Calculated properties

## trigonal Ga₂SiTe (P3m1, no. 156)
HSE06 results
computed band gap: 0.22 eV

## SnI4 (P-43m)
GW (G0W0@LDA) results
computed band gap: 2.23 eV
expt.: SnI4 (Pa-3): optical gap = 2.6 eV (film, UV-vis absorption)

## 2D layered Cs₃Sb₂I₉
PBE results
computed band gap: 1.55 eV
expt.: band gap = 2.04 eV (2D layered, approximate)

## thallium oxide Tl₂O, 2D slab, both in-plane lattice constants changed by -3%
PBEsol+SOC results
computed band gap: 0.61 eV

## orthorhombic ordered Hf₀.₇₅Zr₀.₂₅O₂ (Pmm2, no. 25), +1% uniaxial strain parallel to [010]
optB88-vdW results
computed band gap: 4.49 eV

## orthorhombic BaSi₆N₈ (Imm2, no. 44)
mBJ results
computed band gap: 4.45 eV

## trigonal Ga₂CS (P3m1, no. 156), biaxial ε_∥ = +3%, (0001) plane
LDA results
computed band gap: 1.10 eV

## trigonal manganese zinc oxide MnZn₅O₆ (P3m1, no. 156), +1.5% uniaxial strain parallel to [112̄0]
PBE results
computed band gap: 0.00 eV

## monoclinic Ge₂BiSbTe₅ (Cm, no. 8), biaxial ε_∥ = -1.5%, (001) plane
HSE06 results
computed band gap: 0.32 eV

## cubic magnesium arsenide Mg₃As₂ (Pn3̄m, no. 224)
PBEsol results
computed band gap: 0.60 eV
expt.: Mg3As2 (cubic, Ia-3): band gap = 2.6 eV

## CdCl2-type CoCl₂
HSE06 results
computed band gap: 3.96 eV
expt.: optical gap = 3.35 eV (single crystal, charge-transfer absorption edge)

## LaYRh6Al4 (P6/mmm), on the lattice of LaYRh6Sn4
rev-vdW-DF2 results
computed band gap: 0.00 eV

## rhombohedral Al₂PBi (R3m, no. 160), biaxial ε_∥ = -0.75%, (112̄0) plane
AM05 results
computed band gap: 0.00 eV

## Ga2NP (P-3m1)
rVV10 results
computed band gap: 0.00 eV

## monoclinic gallium aluminum oxide GaAlO₃ (Cm, no. 8), biaxial ε_∥ = +1.5%, (001) plane
PBE+D3(BJ) results
computed band gap: 3.05 eV
expt.: GaAlO3 (alloy, R-3c): band gap = 6.45 eV (film, XPS energy-loss onset)

## tetragonal GaIn₂P₂Sb (I4mm, no. 107)
PW91 results
computed band gap: 0.00 eV

## rutile (TiO₂), -3% equibiaxial strain in (001), other strain components zero
LDA results
computed band gap: 1.86 eV
expt.: unstrained TiO2 (rutile, P42/mnm): band gap = 3.01 eV

## tetragonal lead zirconium titanium oxide Pb₂ZrTiO₆ (P4mm, no. 99)
AM05 results
computed band gap: 1.64 eV

## cubic Mn-Pt-Ni compound MnPtNi₆ (Fm3̄m, no. 225), biaxial ε_∥ = +1.2%, (111) plane
PBEsol results
computed band gap: 0.00 eV

## orthorhombic lead indium niobium oxide Pb₂InNbO₆ (Amm2, no. 38)
LDA results
computed band gap: 2.85 eV

## orthorhombic ordered Mg₀.₅Zn₀.₅O (Pmm2, no. 25)
HSE06@PBE results
computed band gap: 3.34 eV
expt.: Mg0.5Zn0.5O (alloy): band gap = 4.5 eV (film, metastable solid solution)

## orthorhombic tridymite (SiO2) (C2221), +1.2% biaxial strain in the (001) plane
PBE results
computed band gap: 5.49 eV
expt.: unstrained SiO2 (quartz, P3121): band gap = 9.0 eV (approximate)

## trigonal MoWSTe₃ (P3m1, no. 156), +2% uniaxial strain parallel to [11̄00]
GW (G0W0@PBE) results
computed band gap: 0.60 eV

## rhombohedral Li-Fe-Ga compound LiFe₆Ga₄ (R3̄m, no. 166), -4.5% equibiaxial strain in (0001), other strain components zero
PW91 results
computed band gap: 0.00 eV